Task: estimate the HSEsol result for a 2D sheet of β-ZrNCl (number of layers: 1).
Answer: ionization potential (IP) 7.40 eV

Task: estimate the PBEsol result for the (010) facet of ordered Ta₀.₂₅Nb₀.₇₅Ru (space group No. 65) (thickness t = 11.9 Å).
Answer: surface energy σ 3.17 J/m^2

Q: What does PBE give for the (100) facet of SrNi₂Ge₂ (space group No. 139) (thickness t = 8.4 Å)?
A: The mean NN distance is 2.488 angstrom, the film thickness t from the outermost nuclear positions is 6.653 angstrom and the shortest interatomic distance is 2.306 angstrom.

Task: estimate the LDA result for a neutral I vacancy (4-fold site) in CsCu₂I₃ (space group No. 63) (24 atoms/cell) (remark: doubtful).
Answer: net spin magnetisation per cell 0.334 Bohr magnetons and largest single-site spin moment (m_max) 0.055 Bohr magnetons

Task: estimate the r²SCAN result for Sb incorporated on the Si sublattice (site 2 of 3) in ZrTi₃Si₃Ge (space group No. 6) (16.7% Sb-doped, at a (001) biaxial strain of +2.4% (ordered structure's axes)).
Answer: D(E) averaged from about 0.4 eV below to about 0.4 eV above E_F 0.506 states/eV per atom

Q: What does rev-vdW-DF2 give for a 2D sheet of ordered SnS₀.₅Se₀.₅ (space group No. 38) (3L) (remark: doubtful)?
A: The CBM effective mass is 0.10 mₑ.

Q: What does r2SCAN+rVV10 give for the (001) facet of altaite (PbTe) (thickness t = 16.4 Å) (remark: doubtful: it includes the strain energy of another functional's geometry)?
A: The surface energy σ is 0.34 J/m^2.

Task: estimate the PBEsol result for P substituting for O (next to 1 W) in MoWO6 (space group P4mm) (under +1.5% of biaxial strain in the (001) plane, 16.7% P).
Answer: net spin magnetisation per cell 1.08 Bohr magnetons and largest single-site spin moment (m_max) 0.389 Bohr magnetons

Q: What does PBE0@PBE give for a 2D sheet of Janus SnSSe (3L) (remark: doubtful)?
A: The ionization potential (IP) is 7.23 eV.

Task: estimate the PBE+D3(BJ) result for a neutral S interstitial in TaNb3S4Se4 (space group P3m1) (36-atom cell, from the pure elements).
Answer: ΔE_f 1.32 eV

Task: estimate the r²SCAN result for ZnO (space group F-43m).
Answer: atomic volume 11.9 Å3/atom
In the lab, ZnO (P63mc) shows a volume of 11.90 Å³/atom (293 K, diffraction).

Q: What does r2SCAN+D3(BJ)-ATM give for YLuO₃ (space group No. 12) (remark: doubtful: it includes the strain energy of another functional's geometry)?
A: The ΔE_f is -3.85 eV/atom.

Q: What does LDA give for Co₃Fe₃P₄ (space group No. 25)?
A: The calculated electronic band gap is 0.00 eV.

Task: estimate the PET-MAD-S 1.6 (machine-learned potential) result for the (112̄0) facet of CdSnSeTe (space group No. 160) (thickness t = 6.4 Å).
Answer: surface energy σ 0.17 J/m^2

Q: What does r²SCAN give for LiAc4HgGe2 (space group R-3m)?
A: The length of lattice vector a is 5.588 angstrom and the length of lattice vector c is 27.54 angstrom.

Q: What does SevenNet-0 (machine-learned potential) give for the (110) facet of pyrite-type RuO₂ (thickness t = 6.8 Å)?
A: The surface energy σ is 1.48 J/m^2.

Q: What does rev-vdW-DF2 give for a 2D sheet of Cr₃AlO₄Cl₄ (space group No. 38) (number of layers: 1)?
A: The electron affinity is 4.96 eV.

Task: estimate the PBEsol result for the (10-10) surface of PdTe2 (space group P-3m1) (14.1 Å film).
Answer: WF 4.83 eV

Q: What does MACE-MPA-0 (machine-learned potential) give for the (110) facet of Heusler Co₂MnGa (thickness t = 6.0 Å)?
A: The surface energy σ is 1.97 J/m^2.

Q: What does r²SCAN give for the (101̄0) facet of Sc₂InN₃ (space group No. 164) (thickness t = 5.6 Å)?
A: The ionization potential (IP) is 3.97 eV.

Q: What does HSE06@PBE give for the (010) facet of AgGaSeTe (space group No. 9) (thickness t = 12.9 Å)?
A: The calculated electronic band gap is 1.87 eV.

Task: estimate the HSEsol result for the (110) facet of zinc-blende BN (thickness t = 6.4 Å).
Answer: ionization potential (IP) 7.50 eV

Task: estimate the r²SCAN result for the (010) facet of monoclinic KO₃Cl (space group No. 11) (thickness t = 11.2 Å).
Answer: electron affinity 1.28 eV

Task: estimate the PBE result for a 2D sheet of ordered SnSe₀.₂₅S₀.₇₅ (space group No. 6) (number of layers: 1).
Answer: hole effective mass (harmonic mean over directions) 0.239 mₑ

Q: What does PBE give for Ti substituting for Sc in ScRh3B (space group Pm-3m) (25% Ti)?
A: The D(E) averaged from about 0.4 eV below to about 0.4 eV above E_F is 0.472 states/eV per atom.

Q: What does LDA give for a slab model of the (110) surface of SnPbS₂ (~12 Å slab cut parallel to {100} of the cubic parent structure, with Hg occupying the outermost Pb sites)?
A: The D(E) averaged from about 0.2 eV below to about 0.2 eV above E_F is 0.282 states/eV per atom.

Q: What does SevenNet-0 (machine-learned potential) give for a neutral H interstitial in Hf3TiO8 (space group I-42m) (24-atom cell, from the pure elements)?
A: The ΔE_f is 1.41 eV.

Q: What does LDA give for the (010) facet of LiMg₂Sn (space group No. 8) (thickness t = 6.5 Å)?
A: The WF is 3.68 eV.

Q: What does GFN1-xTB (tight binding) give for Ti₂VC₃ (space group No. 71)?
A: The polycrystalline transverse sound velocity is 4.839 km/s and the Debye temperature from elastic wave velocities is 766.4 K.

Q: What does PBEsol give for the (112̄0) facet of delafossite AgInO₂ (thickness t = 4.9 Å)?
A: The electron affinity is 4.49 eV.

Q: What does PBEsol give for Nb substituting for Mo in a sheet of ZrMo2O8 (25% Nb) (remark: doubtful: the cells may differ in a second way, such as a distortion that only some of them made, so their differences needn't come from the stated change)?
A: The largest single-site spin moment (m_max) is 0.603 Bohr magnetons.

Q: What does LDA give for the (110) facet of AlSb (space group No. 216) (thickness t = 11.0 Å)?
A: The surface energy σ is 0.73 J/m^2.